Computed values

According to DD-r²SCANH, Lu_Ag in monoclinic Ag₂CO₃ (x_Lu = 12.5%) has a computed largest energy gap near the Fermi level of 2.175 eV and a computed E_LUMO − E_HOMO of 2.175 eV. When undoped Ag2CO3 (monoclinic, P21/m) is measured, the band gap is 2.5 eV.
According to DFT-HSE06, Sb_C (5-fold site) in rhombohedral Al₄C₃ (1/27 substitution) has a computed largest energy gap near the Fermi level of 1.381 eV and a computed E_LUMO − E_HOMO of 0.000 eV. As measured, undoped Al4C3 (R-3m) has a band gap of 2.0 eV (approximate value).
According to rSCAN, Ti₅Pt₅Ge₃Si₂ (#44) has a computed largest energy gap near the Fermi level of 1.080 eV and a computed E_LUMO − E_HOMO of 1.080 eV.
According to DD-PBE0, Cl_O (site 1 of 2) in ScGe₂TaO₈ (#119) (1/32 substitution) has a computed largest energy gap near the Fermi level of 2.525 eV, a computed E_LUMO − E_HOMO of 2.323 eV, a total spin magnetic moment of the cell of 1 μ_B and a highest spin magnetic moment among all atomic sites of 0.131 μ_B.
According to DFT-r2SCAN, neutral Hᵢ in MnCr₂Se₄ (#2) (simulation box of 28 atoms) has a computed largest energy gap near the Fermi level of 0.475 eV and a computed E_LUMO − E_HOMO of 0.475 eV.
At the DFT-HSE06 level, MgMn₂P₂O₈F₂ (#2) shows a computed largest energy gap near the Fermi level of 3.248 eV, a computed E_LUMO − E_HOMO of 3.248 eV and a highest spin magnetic moment among all atomic sites of 3.515 μ_B.
At the DFT-r2SCAN level, neutral V_Cl in GdH₂O₂Cl (#11) (simulation box of 24 atoms) (remark: doubtful: the cell isn't fully relaxed) shows a computed largest energy gap near the Fermi level of 3.750 eV and a computed E_LUMO − E_HOMO of 0.293 eV.
According to HSE12, CaCoF5 (C2/c) (remark: not the ground state) has a computed largest energy gap near the Fermi level of 4.949 eV, a computed E_LUMO − E_HOMO of 4.949 eV and a highest spin magnetic moment among all atomic sites of 3.366 μ_B.
According to DFT-PBEsol, C (#227) has a computed largest energy gap near the Fermi level of 4.033 eV and a computed E_LUMO − E_HOMO of 4.033 eV. Measurements on it find a band gap of 5.5 eV (diamond, bulk).
At the DFT-HSE06 level, LiYW2O8 (P2/c) shows a computed largest energy gap near the Fermi level of 5.118 eV and a computed E_LUMO − E_HOMO of 5.118 eV.
According to DFT-r2SCAN, neutral As_Sb in B₄PAs₂Sb (#25) (simulation box of 32 atoms) has a computed largest energy gap near the Fermi level of 0.822 eV and a computed E_LUMO − E_HOMO of 0.822 eV.
According to r²SCANh, CaZnPH (#186) has a computed largest energy gap near the Fermi level of 1.710 eV and a computed E_LUMO − E_HOMO of 1.710 eV.
At the HSE12 level, neutral V_Cu in a sheet of CuGeO₃ (simulation box of 30 atoms) (remark: not the ground state; doubtful) shows a computed largest energy gap near the Fermi level of 2.350 eV.
At the DFT-r2SCAN level, BaSr2Sc2O6 (I4/mmm) shows a computed largest energy gap near the Fermi level of 2.349 eV and a computed E_LUMO − E_HOMO of 2.349 eV.
At the DD-r²SCANH level, neutral Hᵢ in Cs₂HfBrI₅ (#107) (simulation box of 36 atoms) (remark: doubtful: the k-mesh, or the interpolation on it, may be too coarse) shows a computed largest energy gap near the Fermi level of 2.604 eV and a highest spin magnetic moment among all atomic sites of 0.426 μ_B.
According to DFT-HSE06, Se_P in GaP (#136) (1/16 substitution) has a computed largest energy gap near the Fermi level of 1.727 eV and a computed E_LUMO − E_HOMO of 0.000 eV. In experiments on undoped GaP (phase not stated), the band gap is 2.2 eV (indirect (apparently), absorption edge, optical absorption).
According to r²SCAN+rVV10, Pb₄SnSeTe₄ (#107) has a computed largest energy gap near the Fermi level of 0.480 eV and a computed E_LUMO − E_HOMO of 0.480 eV.
At the DFT-r2SCAN level, InGaAl₃P₅ (#1) shows a computed largest energy gap near the Fermi level of 1.685 eV and a computed E_LUMO − E_HOMO of 1.685 eV.
According to DFT-HSE06, NaPS₃ (#11) has a computed largest energy gap near the Fermi level of 3.222 eV and a computed E_LUMO − E_HOMO of 3.222 eV.
At the DFT-HSE06 level, LiMoS2 (P-1) shows a computed largest energy gap near the Fermi level of 1.634 eV and a computed E_LUMO − E_HOMO of 1.634 eV.
According to DFT-PBEsol, Sb_Bi (site 2 of 2) in SrBi₂ZrO₆ (#146) (1/8 substitution) has a computed largest energy gap near the Fermi level of 3.027 eV and a computed E_LUMO − E_HOMO of 3.027 eV.
According to r²SCAN+D3(BJ), neutral Sᵢ in In₇GaSe₆S₂ (#156) (simulation box of 48 atoms) has a computed largest energy gap near the Fermi level of 1.051 eV and a computed E_LUMO − E_HOMO of 1.051 eV.
At the CAM-B3LYP level, Sb_Ni (site 2 of 2) in NiWO₄ (#12) (1/4 substitution) shows a computed largest energy gap near the Fermi level of 2.934 eV, a computed E_LUMO − E_HOMO of 0.000 eV, a total spin magnetic moment of the cell of 5 μ_B and a highest spin magnetic moment among all atomic sites of 1.753 μ_B. In experiments on undoped NiWO4 (monoclinic wolframite, P2/c), the band gap is 3.0 eV (powder, 300 K, optical absorption).
At the r²SCAN+D3(BJ)-ATM level, Ge_Ga (site 2 of 3) in Ga₆AlSb₇ (#44) (1/12 substitution) shows a computed largest energy gap near the Fermi level of 0.311 eV and a computed E_LUMO − E_HOMO of 0.000 eV.